At the r²SCAN level, LaAu$_5$ (P6/mmm) shows a heat of formation of -0.50 eV per atom.

According to r²SCAN, Al$_2$O$_3$ (Pbca) has a lowest optical-branch frequency at the BZ center (negative for an imaginary mode) of 140.8 cm^-1, a direction-averaged optical dielectric constant of 3.123 and a static refractive index n(0) averaged over directions of 1.767. As measured, Al2O3 (corundum, R-3c) has a refractive index of 1.77 (298 K). As measured, Al2O3 (phase not stated) has an electronic permittivity of 3.1 (from n squared).

At the SevenNet-0 (machine-learned potential) level, BaSrLaTaO6 (Cm) shows a heat of formation of -3.13 eV per atom.

At the BEEF-vdW level, ZrV$_5$ (Cmmm) shows an average volume per atom of 15.0 Å³ per atom.

At the GGA-PBEsol level, YCuSnS3 (P21/m, monoclinic) (remark: doubtful) shows a CBM effective mass of 0.53 m₀.

According to r²SCAN, Li$_2$InScSSe$_3$ (P1) (on the lattice of Li2InAlSSe3) has a CBM effective mass of 0.79 m₀.

According to r²SCAN, Ca3Cu2O5 (Immm) (+0.5% biaxial strain in the (010) plane) has a calculated band gap of 0.00 eV.

At the MS1 level, ordered Ti$_3$Te$_{0.5}$S$_{0.5}$ (Pm) shows a near-Fermi-level density of states (DOS, window half-width ≈ 0.4 eV) of 0.803 states/eV per atom.

At the r²SCAN level, NiPtBi3 (P21/m) (at 4 GPa) shows a lattice parameter a of 7.525 Å, a cell parameter along the b axis of 3.962 Å, a lattice parameter c of 7.545 Å, a mass density of 13.10 g/cc, a mean nearest-neighbour distance of 2.700 Å and a d$_{min}$(Pt–first shell) of 2.777 Å.

According to r²SCAN, SrCaFeH$_6$ (F-43m) has a CBM effective mass of 1.13 m₀.

According to GGA-PBEsol, Fe$_3$Mn$_3$Pt$_2$Ni$_2$ (Pm) has an average distance from the Mn site to its first coordination shell of 2.616 Å.

At the TASK level, Mg5BeNiS8 (Immm) (remark: doubtful) shows a CBM effective mass of 0.60 m₀.

At the HSE level, Pt$_4$CoNi (P4/nmm) (+4.5% shear strain between [110] and [001]) shows a calculated band gap of 0.00 eV.

According to GGA-PBEsol, LaInAl$_2$O$_6$ (R32) has a lowest optical-branch frequency at the BZ center (negative for an imaginary mode) of -107.6 cm^-1, a direction-averaged optical dielectric constant of 4.791 and a static refractive index n(0) averaged over directions of 2.189.

At the r²SCAN level, Hf$_2$OCl$_5$ (I4/mmm) (+2% biaxial strain in the (001) plane) shows an average volume per atom of 28.3 Å³ per atom.

According to LDA, WCu3 (P4/mmm) (remark: doubtful: it includes the strain energy of another functional's geometry) has a heat of formation of 0.21 eV per atom.

At the BLYP level, YSe (P63mc) (remark: doubtful: it relaxed to a cell whose proportions differ from the given one's by over 8%) shows an average volume per atom of 34.4 Å³ per atom. As measured, YSe (Fm-3m) has a volume of 23.19 Å³/atom (diffraction).

According to GGA-PBEsol, In$_2$Al$_4$P$_5$Sb (P3m1) (remark: doubtful: the gap is so narrow that the bands may be inverted) has a CBM effective mass of 0.36 m₀.

According to r²SCAN, In6NSb5 (Pmm2) has a heat of formation of -0.09 eV per atom.

At the LDA level, HgGeSe (Pmn2$_1$) (+1.2% biaxial strain in the (001) plane) shows an average volume per atom of 24.2 Å³ per atom.

At the SevenNet-0 (machine-learned potential) level, FeCo$_2$Pt$_5$Ni$_2$ (P2/m) (remark: without LO-TO splitting) shows a top zone-centre optical mode of 217 cm^-1.

At the optB88-vdW+U level, C5H12Cl2N4OZn (P-1) (remark: doubtful) shows a CBM effective mass of 3.41 m₀.

At the vdW-DF2 level, C$_{10}$H$_4$Cl$_2$N$_4$Te$_4$ (P2$_1$/c) (remark: doubtful) shows a CBM effective mass of 0.75 m₀.

At the BLYP level, Ca$_2$MgS$_3$ (P-3m1) shows a CBM effective mass of 0.51 m₀.